DFT results

* ZrCl4 (space group P2/c): PET-OMAD-S+D3(BJ) (machine-learned potential) volume 25.6 Å³/atom [experiment: volume = 27.82 Å³/atom (diffraction)]
* ordered PtGe₀.₅Si₀.₅ (space group Pmn2₁): DFT-PBE lattice constant a 3.665 Å, lattice constant b 5.804 Å, lattice constant c 6.059 Å, density 12.65 g/cm³, mean distance to the nearest neighbour 2.480 Å, mean distance from Pt to its 10 nearest neighbours 2.738 Å
* Al2AsP (space group Pmmm), 3 + 3 superlattice: GFN1-xTB (tight binding) shear modulus (Hill average) 33.55 GPa, Young's modulus (Hill average) 89.34 GPa, Poisson's ratio (Hill average) 0.331, longitudinal speed of sound in a polycrystal 5.807 km/s, transverse speed of sound in a polycrystal 2.916 km/s, elastic Debye temperature 380.0 K
* IrO₂, isolated sheet, bilayer, parallel stacking, O over O: rev-vdW-DF2 work function 6.70 eV